First-principles data

We ran PBE0@PBE on an ordered Ba0.5Ca0.5F2(11-20) slab in R-3m, no. 166 (6.2 Å film) and found that its electron affinity is 0.49 eV. When a mercury selenide(10-10) slab in P3221, no. 154 (12.4 Å film) is calculated with GGA-PBE, the electron affinity is 4.36 eV. When an Al2InAs2Sb(100) slab in Imm2, no. 44 (6.3 Å film) is calculated with LDA, the electron affinity is 4.91 eV. Experimentally, GeSe (Pnma) has an electron affinity of 4.27 eV (ionisation energy less the band gap). When a two-dimensional structure of α-germanium selenide (3 layers) is calculated with rev-vdW-DF2, the electron affinity is 3.85 eV. We ran PBE+D3(BJ) on a two-dimensional structure of rhombohedral bismuth selenide in R-3m, no. 166 (3 layers) and found that its electron affinity is 5.11 eV. When a two-dimensional structure of InSb3Se3Te3 is calculated with LAK (remark: doubtful), the electron affinity is 4.59 eV. We ran GGA-PBE on a MoSnCdO6(11-20) slab in P312, no. 149 (10.7 Å film) and found that its electron affinity is 5.47 eV. When the (100) surface of ferrotapiolite (iron(II) tantalate) (7.2 Å film) is calculated with HSE, the electron affinity is 4.65 eV. When CdSe (P63mc) is measured, the electron affinity is 4.95 eV (approximate value). We ran HSE on the (10-10) surface of wurtzite CdSe in P63mc (14.9 Å film) and found that its electron affinity is 4.26 eV. As measured, ZnTe (zincblende, F-43m) has an electron affinity of 3.53 eV. When a wurtzite zinc telluride(10-10) slab (14.8 Å film) is calculated with GGA-PBE, the electron affinity is 3.22 eV. When a two-dimensional structure of Sb2Se2Te is calculated with MS2, the electron affinity is 4.60 eV. We ran HSEsol on a cubic silver oxide(111) slab (10.9 Å film) and found that its electron affinity is 4.36 eV.